Simulation summary

compound & space group & system & measured & functional & remark & result \\
\hline
C16H4Cl4N4 & P-1 & - & - & CAM-B3LYP+SOC & - & calculated direct gap E$_{g}$,dir 4.998 eV \\
triclinic tetrathiafulvalene (C$_{6}$H$_{4}$S$_{4}$) & - & - & - & GW (G0W0 from r2SCAN) & - & calculated band-gap energy 3.6 eV \\
H$_{4}$PtSr & Immm, orthorhombic & - & - & revTPSS & - & mean atomic volume 12 Å3/atom \\
CuO$_{6}$V$_{2}$ & P$\bar{1}$, triclinic & [001] axis strained uniaxially by -2% & unstrained CuO6V2 (triclinic, P-1): ordered moment 0.72 μB (for Cu, 0 K, powder neutron diffraction with NMR extrapolation) & r2SCAN meta-GGA & - & largest atomic spin magnetic moment 0.659 μB; energy relative to the unstrained structure 1.068 meV/atom; applied uniaxial stress (σ > 0 for tension) -1.430 GPa \\
MoN$_{4}$Na$_{2}$Si & I$\bar{4}$, tetragonal & - & - & DFT (PBEsol) & - & mean atomic volume 14 Å3/atom \\
InPt$_{2}$ & P6$_{3}$/mmc, hexagonal & (0001) biaxial strain, ε = +1% & - & HSE06 hybrid DFT & - & N(E) within ~0.2 eV of E$_{F}$ 0.227 states/eV per atom; energy relative to the unstrained structure 4.334 meV/atom; avg. in-plane stress (+ = tension) 4.028 GPa \\
Y6AsP4Bi & C2/m & +1.6% uniaxial strain along [001], other dimensions held & - & mBEEF & - & N(E) within ~0.4 eV of E$_{F}$ 0.092 states/eV per atom \\
dehydroxylated pyrophyllite (Al2Si4O11) & P-1 & - & - & HSE06+D3 & - & calculated band-gap energy 6.2 eV \\
SnNb2O6 & C2/c & - & band gap 2.4 eV & r2SCAN0 & - & calculated band-gap energy 3.4 eV \\
UV2O6 & C2/m & - & - & MACE-MPA-0 (machine-learned potential) & - & lowest optical-branch frequency at the BZ center (negative for an imaginary mode) 92.97 1/cm \\
B$_{7}$N$_{2}$P$_{5}$ & I$\bar{4}$m2, tetragonal & - & - & PET-OMat-S (machine-learned potential) & - & E$_{form}$ -0.3 eV per atom \\
MgPRu$_{2}$ & Cmcm, orthorhombic & - & - & OFR2 & doubtful: it includes the strain energy of another functional's geometry & E$_{form}$ -0.4 eV per atom \\
Ru$_{2}$SnY$_{3}$ & P4/mmm, tetragonal & - & - & r2SCAN meta-GGA & - & lowest optical-branch frequency at the BZ center (negative for an imaginary mode) 67.56 1/cm \\
AgHgLiSe$_{4}$Si & Pc, monoclinic & - & - & HSE06 hybrid DFT & - & calculated band-gap energy 1.8 eV \\
AlAsBaO$_{8}$P & P3m1, trigonal & - & - & HSE06 hybrid DFT & - & N(E) within ~0.4 eV of E$_{F}$ 0.454 states/eV per atom \\
Al$_{2}$CoFeMn$_{2}$Pt$_{2}$ & P$\bar{4}$m2, tetragonal & - & - & TM & - & net magnetic moment μ 1.1 μ_B/atom \\